[r2SCAN] NbPSe [Immm]: V/N = 17.6 A^3/atom; vs expt.: volume = 17.15 Å³/atom (diffraction)